According to SevenNet-0 (machine-learned potential), Hf<sub>2</sub>Si [I4/mcm] has a V/N of 18.8 Å³ per atom.
According to CHGNet 0.3.0 (machine-learned potential), orthorhombic NiTiSi (-2% uniaxial deformation along [100]) has a V/N of 13.2 Å³ per atom. In the lab, unstrained NiTiSi (Pnma) shows a volume of 13.19 Å³/atom (diffraction).
According to r2SCAN+D3(BJ), P [R-3m] (at 6 GPa) has a computed lowest direct band-gap energy E<sub>dir</sub> of 1.252 eV. As measured, P (A17, Cmce) at ambient pressure has a band gap of 0.3 eV.
At the DFT-HSE06 level, lithium niobite (NbLiO<sub>2</sub>) (-2.4% uniaxial deformation along [11-20]) shows an a of 2.887 Å, a cell parameter along the c axis of 10.45 Å, a ρ<sub>calc</sub> of 5.902 g/cm³, an average nearest-neighbor distance ⟨d<sub>NN</sub>⟩ of 2.087 Å, a distance from oxygen to the closest atom in its first coordination shell of 2.081 Å and a maximum first-shell bond length around oxygen of 2.138 Å. Experiment gives unstrained NbLiO2 (P63/mmc) a = 2.921, c = 10.459 Å (diffraction).
At the DFT-PBEsol level, ScGe<sub>3</sub>O<sub>6</sub>H<sub>3</sub> [R3m] shows a hole conductivity effective mass (directional harmonic mean) of 3.409 m₀.
At the DFT-r2SCAN level, pseudowollastonite-type SrSiO<sub>3</sub> (-1.5% biaxial strain parallel to (010)) shows an a of 12.17 Å, a length of lattice vector b of 7.264 Å, a cell parameter along the c axis of 10.75 Å, a ρ<sub>calc</sub> of 3.692 g/cm³, an average nearest-neighbor distance ⟨d<sub>NN</sub>⟩ of 1.777 Å and a distance from silicon to the closest atom in its first coordination shell of 1.590 Å. Experimentally, SrSiO3 (C2/c) has a = 12.305, b = 7.129, c = 10.861 Å (single crystal, single-crystal diffraction, on the paper's own axes). Experimentally, unstrained SrSiO3 (monoclinic, C2/c) has a density of 3.65 g/cm³.
According to MACE-MPA-0 (machine-learned potential), Co<sub>4</sub>Fe<sub>3</sub>Si [Cmmm] has an E − E(P4/mmm ordering) of 15.69 meV/atom.
According to DFT-r2SCAN, Al<sub>2</sub>GaPdIr<sub>2</sub>Hf<sub>3</sub> [Amm2] has a ΔE<sub>f</sub> of -0.96 eV atom⁻¹.
According to DFT-PBEsol, Fe<sub>3</sub>YBa<sub>2</sub>O<sub>8</sub> [P4/mmm] has an average DOS within approximately ±0.4 eV of the Fermi level of 0.382 states/eV per atom, a spin polarisation near the Fermi level of -52.30 % and a largest atomic spin magnetic moment of 3.052 μB. Measurements on it find an ordered moment of 3.8 μB (for Fe, 10 K, neutron diffraction).
At the DFT-HSE06 level, AlLu<sub>3</sub>O<sub>6</sub> [Cmc2<sub>1</sub>] (+1.2% biaxial strain parallel to (100)) shows an a of 8.631 Å, a length of lattice vector b of 11.00 Å, a cell parameter along the c axis of 5.349 Å, a ρ<sub>calc</sub> of 8.470 g/cm³, an average nearest-neighbor distance ⟨d<sub>NN</sub>⟩ of 1.977 Å and a distance from lutetium to the closest atom in its first coordination shell of 2.164 Å.
According to r2SCAN+D3(BJ), GaIn<sub>3</sub>Se<sub>4</sub> [P3m1] has a hole conductivity effective mass (directional harmonic mean) of 0.235 m₀.
According to DFT-PBEsol, IrCo2CuAl4 [R-3m] has an average DOS within approximately ±0.2 eV of the Fermi level of 0.592 states/eV per atom.
At the MACE-MPA-0+D3(BJ) (machine-learned potential) level, Ga2SiSe [I-42d] shows a polycrystalline shear modulus in the Voigt-Reuss-Hill approximation of 24.21 GPa, an aggregate Young's modulus Y (VRH) of 64.30 GPa, an elastic tensor component C<sub>11</sub> of 91.57 GPa, an elastic tensor component C<sub>12</sub> of 51.44 GPa, an elastic tensor component C<sub>13</sub> of 49.56 GPa and an elastic tensor component C<sub>33</sub> of 77.97 GPa.
According to DFT-HSE06, BeSb2 [P21/c] (at 5 GPa) has an a of 9.302 Å, a length of lattice vector b of 7.855 Å, a cell parameter along the c axis of 8.128 Å, a ρ<sub>calc</sub> of 5.788 g/cm³, an average nearest-neighbor distance ⟨d<sub>NN</sub>⟩ of 2.367 Å and a mean Sb-site bond distance (CN = 4) of 2.572 Å.
At the MS2 level, Bi<sub>2</sub>O<sub>2</sub>Te [I4/mmm] (+0.5% uniaxial deformation along [110]) shows an average DOS within approximately ±0.2 eV of the Fermi level of 0.058 states/eV per atom.
At the DFT-HSE06 level, Sr<sub>4</sub>As<sub>2</sub>ClBr [P-1] (at 1.5 GPa) shows a V/N of 30.6 Å³ per atom.
At the TPSS level, fcc Ni (-0.75% uniaxial deformation along [111]) shows a computed band gap of 0.00 eV. In experiments on unstrained Ni (Fm-3m), the band gap is 0 eV (a metal, no gap).
According to DFT-r2SCAN, AlIn<sub>4</sub>As<sub>5</sub> [Cm] has a computed lowest direct band-gap energy E<sub>dir</sub> of 0.496 eV.
At the DFT-PBEsol level, Ga2Se2Te [I41md] shows a V/N of 28.2 Å³ per atom. As measured, it has a volume of 28.26 Å³/atom (diffraction).
At the DFT (LDA) level, SnRh<sub>6</sub>Mo [P4/mmm] (remark: doubtful: it includes the strain energy of another functional's geometry) shows a ΔE<sub>f</sub> of -0.30 eV atom⁻¹.
At the MS2 level, SrNiSe3 [P63mc] (remark: doubtful: it includes the strain energy of another functional's geometry) shows a ΔE<sub>f</sub> of -0.86 eV atom⁻¹.
According to DFT (LDA), Ta<sub>2</sub>Mg<sub>4</sub>O<sub>9</sub> [P3] has an average DOS within approximately ±0.4 eV of the Fermi level of 0.382 states/eV per atom.
According to DFT-r2SCAN, ZnRbCO<sub>3</sub>F [P-6m2] has a ΔE<sub>f</sub> of -1.80 eV atom⁻¹.
According to rev-vdW-DF2, In<sub>2</sub>BaO<sub>4</sub> [I4/mmm] has a bulk modulus B<sub>0</sub> of 107 GPa.
At the DFT-PBEsol level, Ir<sub>2</sub>NiSi<sub>2</sub> [P-3m1] shows a minimum optical phonon frequency ω<sub>min</sub> at the Γ point (imaginary modes negative) of 114.9 1/cm.
At the GAM level, CoMgK<sub>2</sub>H<sub>6</sub> [P-3m1] shows a V/N of 14.6 Å³ per atom.
According to RS-DDH, InLaO<sub>3</sub> [Pm-3m] has a computed band gap of 3.47 eV.
According to mBJ, KRhSe2 [R-3m] (+2% uniaxial strain along [0001]) has a hole conductivity effective mass (directional harmonic mean) of 1.487 m₀.
At the DFT-PBEsol level, the uranium palladium carbide U₂PdC₂ [I4/mmm] (remark: doubtful) shows a largest atomic spin magnetic moment of 0.922 μB.
At the DFT-PBEsol level, Zn<sub>5</sub>Au [Cmmm] (remark: doubtful: two programs disagree under PBEsol) shows a n(193 nm) of 0.553.
According to HSEsol+SOC, Rb<sub>3</sub>ClBr<sub>2</sub> [P-3m1] has a computed lowest direct band-gap energy E<sub>dir</sub> of 5.340 eV, a polycrystalline shear modulus in the Voigt-Reuss-Hill approximation of 7.61 GPa, an aggregate Young's modulus Y (VRH) of 19.53 GPa, an elastic tensor component C<sub>11</sub> of 24.66 GPa, an elastic tensor component C<sub>12</sub> of 8.41 GPa and an elastic tensor component C<sub>13</sub> of 12.04 GPa.
At the DFT (LDA) level, AgBaPO<sub>4</sub> [P-42<sub>1</sub>m] shows an effective mass of electrons of 0.57 m₀.